| crystal | symmetry | case | measured | theory | remark | result |
|---|---|---|---|---|---|---|
| InGa5NPBi4 | Pmm2 | - | - | SG4 | - | formation energy 0.1 eV/atom |
| LuAgOS | Cmme | at the lattice parameters of LuAuOS | - | SevenNet-0 (machine-learned potential) | without LO-TO splitting | highest zone-center phonon 514 cm-1 |
| CsSrAs (cesium strontium arsenide) | P4/nmm | - | - | r2SCAN | - | density 3.931 g/cm³; mean distance to the nearest neighbour 3.303 Å; lattice constant a 5.477 Å; lattice constant c 8.321 Å; mean distance from the Sr site to its 4 nearest neighbours 3.136 Å |
| A15 Mo3Sn | Pm-3n | +1.6% biaxial strain in the (110) plane | - | HSE06 | without LO-TO splitting | highest zone-center phonon 245 cm-1 |
| intermetallic ScIr2Ga4 | R-3m | - | - | r2SCAN | - | volume 16 Å³/atom |
| MnAu5 | Cmmm | on the lattice of MnPd5 | - | PBEsol | - | calculated band gap 0.0 eV |
| MgCN2 | R-3m | - | a = 3.273, c = 14.128 Å (powder X-ray diffraction) | r2SCAN | - | density 2.459 g/cm³; mean distance to the nearest neighbour 1.467 Å; lattice constant a 3.264 Å; lattice constant c 14.12 Å; shortest distance from Mg to another atom 2.198 Å |
| SnSi6C2Ge5 | R3m | - | - | LDA | - | formation energy 0.3 eV/atom |
| intermetallic NbPt4 | I4/m | - | - | MACE-MPA-0 (machine-learned potential) | - | elastic constant C44 120.0 GPa; Poisson's ratio (Hill average) 0.342; longitudinal speed of sound in a polycrystal 4.539 km/s; transverse speed of sound in a polycrystal 2.225 km/s; elastic Debye temperature 295.1 K |
| CaPbCdO2Br2 | Cm | - | - | vdW-DF-C09 | - | calculated smallest direct gap 2.799 eV |
| intermetallic Mg3Ag2Zn | Cmmm | - | - | PBEsol | - | bulk modulus 67 GPa |
| MgCd3S2Se2 | R-3m | - | - | MACE-MPA-0 (machine-learned potential) | without LO-TO splitting | highest zone-center phonon 281 cm-1 |
| intermetallic ZrCoZnIn | F-43m | - | - | r²SCAN+rVV10 | - | volume 16 Å³/atom |
| Pd5Si (palladium silicide) | R32 | - | - | HSE06 | without LO-TO splitting | highest zone-center phonon 241 cm-1 |
| Sc4PSb3 | Cmmm | - | - | LDA | - | volume 22 Å³/atom |
| InGa2P2As | I-4m2 | - | - | vdW-DF3-opt2 | - | volume 23 Å³/atom |
| cubic BaMoO3 | - | uniaxial strain ε = -1% along [001] | - | PBEsol | - | lowest optical phonon at the zone centre (negative if imaginary) 139.4 cm⁻¹ |
| intermetallic Ta2AuMg | P4/mmm | at the lattice parameters of Ta2AuAl | - | OFR2 | - | density of states within about 0.2 eV of the Fermi level 0.588 states/eV per atom; mean Fermi velocity 5.264 10⁵ m/s |
| In4AsSb3 | Pmm2 | (001) biaxial strain, ε = +2% | - | vdW-DF2 | - | lowest optical phonon at the zone centre (negative if imaginary) 35.92 cm⁻¹ |
| intermetallic ScCu4In | F-43m | uniaxial ε_[001] = +2.4%, ε⊥ = 0 | - | r²SCAN+rVV10 | - | density of states within about 0.2 eV of the Fermi level 0.100 states/eV per atom; energy relative to the unstrained cell 5.095 meV/atom; uniaxial stress, positive in tension 4.676 GPa |
| Cs2RbGaF6 (cesium rubidium gallium fluoride) | Fm-3m | - | - | DD-RSH-CAM | - | calculated smallest direct gap 12.65 eV |
| iodine trifluoride | Cmc2_1 | - | - | PET-MAD-S 1.6+D3(BJ) (machine-learned potential) | doubtful: it relaxed to a cell whose proportions differ from the given one's by over 8% | lowest optical phonon at the zone centre (negative if imaginary) 44.43 cm⁻¹ |
| Ca3VO4 | P2/c | - | - | WC | doubtful: it includes the strain energy of another functional's geometry | formation energy -2.8 eV/atom |
| 1T-tin(IV) selenide | - | +3.38% [11-20]/[0001] shear strain | - | rVV10 | doubtful: it relaxed to a cell whose proportions differ from the given one's by over 8% | lowest optical phonon at the zone centre (negative if imaginary) 115.2 cm⁻¹ |
| GaTaO4 | Cmmm | +2% uniaxial strain along [010] | - | optB88-vdW | - | energy relative to the unstrained cell 2.735 meV/atom; uniaxial stress, positive in tension 4.115 GPa |
| Mg2SeTe | P4/mmm | - | - | LDA | - | calculated band gap 0.7 eV |
| CaYAsS | R3m | - | - | LDA (VWN) | - | calculated smallest direct gap 0.991 eV |
| MgAgSe2O6 | C2/m | uniaxial strain ε = +2.4% along [100] | - | HSE06 | - | volume 15 Å³/atom |
| RuCoGa2 | P4/mmm | - | - | r2SCAN | - | density 9.865 g/cm³; mean distance to the nearest neighbour 2.539 Å; lattice constant a 4.116 Å; lattice constant c 2.975 Å; mean distance from the Co site to its 14 nearest neighbours 2.708 Å |
| BaCdAgGe2 | I-4m2 | - | - | BEEF-vdW | - | volume 25 Å³/atom |
| Zn4Si (zinc silicide) | I-42m | - | - | r²SCAN+D3(BJ) | - | density of states within about 0.2 eV of the Fermi level 0.276 states/eV per atom |
| ZrNi2P2 (zirconium nickel phosphide) | I4/mmm | - | - | PBEsol+DMFT | - | largest lasting moment of a d shell in the paramagnet 0.023 μB; largest instantaneous moment of a d shell 0.952 μB; mass enhancement of the quasiparticles 1.076 |